ZnPtSn (F-43m, cubic) was studied in MS-PBEl, where its mean atomic volume equals 19 A^3/atom.

CsAg2RhF6 (R-3, rhombohedral) was studied in r2SCAN meta-GGA, where its mean atomic volume equals 18 A^3/atom.

Within HSE06 hybrid DFT, ordered Hg0.5Cd0.5Se0.5Te0.25S0.25 (P1, triclinic) is found to have a mean atomic volume of 30 A^3/atom.

Ga6P2As3Sb (P-4m2) was studied in HSE06 hybrid DFT, where its mean atomic volume equals 23 A^3/atom.

Within r2SCAN meta-GGA, Hg2Tl4Cl3F (C222, orthorhombic) is found to have a mean atomic volume of 33 A^3/atom.

Within AM05, La3Al (I4/mmm, tetragonal) is found to have a mean atomic volume of 29 A^3/atom.

Within r2SCAN meta-GGA, TaZr3Ti2N6 (P-3m1) is found to have a mean atomic volume of 11 A^3/atom.

ordered ScSi0.5Ge0.5Se3 (R3, rhombohedral) ((0001)-plane biaxial strain: -4.5%) was studied in HSE06+D3(BJ), where its mean atomic volume equals 22 A^3/atom.

Within HSE06+D3(BJ), Mo3S3Se2Te (P3m1, trigonal) (uniaxial [1-100] strain of +1.6%) is found to have a mean atomic volume of 18 A^3/atom.

Within BLYP, C15 NbCo2 (Fd-3m, cubic) ((001)-plane biaxial strain: +1%) is found to have a mean atomic volume of 13 A^3/atom. When unstrained NbCo2 (Fd-3m) is measured, the volume is 12.95 Å³/atom (diffraction).

chalcopyrite AgTlSe2 (I-42d, tetragonal) was studied in AM05, where its mean atomic volume equals 29 A^3/atom. Experiment gives AgTlSe2 (P-31m) a volume of 28.01 Å³/atom (diffraction).

Within r2SCAN meta-GGA, CaZn2SiGe (Cmcm, orthorhombic) is found to have a mean atomic volume of 19 A^3/atom.

CsRb2BiF6 (R3, rhombohedral) was studied in HSE06 hybrid DFT, where its mean atomic volume equals 24 A^3/atom.

Within PET-MAD-S 1.6+D3(BJ) (machine-learned potential), ordered Mg0.5Cd0.5O (R-3m, rhombohedral) is found to have a mean atomic volume of 11 A^3/atom.

ThCr2Si2-type SrCo2Si2 (I4/mmm) (+1% biaxial strain in the (001) plane) was studied in r2SCAN meta-GGA, where its mean atomic volume equals 17 A^3/atom.

Ba2ScTiO6 (Fm-3m) was studied in PET-OMAD-S (machine-learned potential), where its mean atomic volume equals 13 A^3/atom.

ZnSiO3 (Pm-3m, cubic) was studied in DFT-LDA, where its mean atomic volume equals 8 A^3/atom. Experiment gives ZnSiO3 (C2/c) a volume of 11.05 Å³/atom (diffraction).

V4WRu (Cmmm, orthorhombic) ((001)-plane biaxial strain: -2%) was studied in r²SCAN+D3(BJ), where its mean atomic volume equals 13 A^3/atom.

Ti2AgZn (I4/mmm) was studied in r2SCAN meta-GGA, where its mean atomic volume equals 16 A^3/atom.

Within HSE06 hybrid DFT, ordered Cd0.5Zn0.5Rh (Fm-3m, cubic) is found to have a mean atomic volume of 15 A^3/atom.

Within PET-OMAD-S (machine-learned potential), ordered Rb2Te0.5Se0.5 (P4/mmm, tetragonal) is found to have a mean atomic volume of 46 A^3/atom.

Within PET-OMAD-S (machine-learned potential), Ga2AsPS6Se2 (P1) is found to have a mean atomic volume of 23 A^3/atom.

Within GFN1-xTB (tight binding), ordered Sn0.25Si0.375Ge0.375 (Cm, monoclinic) is found to have a mean atomic volume of 25 A^3/atom.

ordered Cd0.25Hg0.25Zn0.5Se (P3m1, trigonal) (at 4 GPa) was studied in AM05, where its mean atomic volume equals 24 A^3/atom.

Within DFT (PBEsol), Ba2SrLa3Ca6 (I4mm) is found to have a mean atomic volume of 42 A^3/atom.

Sc2Ni3Pt (R-3m) was studied in r2SCAN meta-GGA, where its mean atomic volume equals 14 A^3/atom.

Within r2SCAN meta-GGA, Si2O3 (P2_1/c, monoclinic) is found to have a mean atomic volume of 12 A^3/atom.

Within HISS, NbPt4 (I4/m, tetragonal) is found to have a mean atomic volume of 15 A^3/atom.

MnFeZnAl3 (I4/mmm, tetragonal) was studied in HSE06 hybrid DFT (remark: doubtful: it relaxed to a cell whose proportions differ from the given one's by over 8%), where its mean atomic volume equals 15 A^3/atom.

RbNa2Sc3Se6 (Cm, monoclinic) was studied in DFT-LDA, where its mean atomic volume equals 24 A^3/atom.

Within BLYP, CdPtSn2O6 (Cmmm) (+1.5% uniaxial strain along [001]) is found to have a mean atomic volume of 14 A^3/atom.

Co2GaGe2 (P-3m1, trigonal) was studied in PET-OMat-S (machine-learned potential), where its mean atomic volume equals 14 A^3/atom.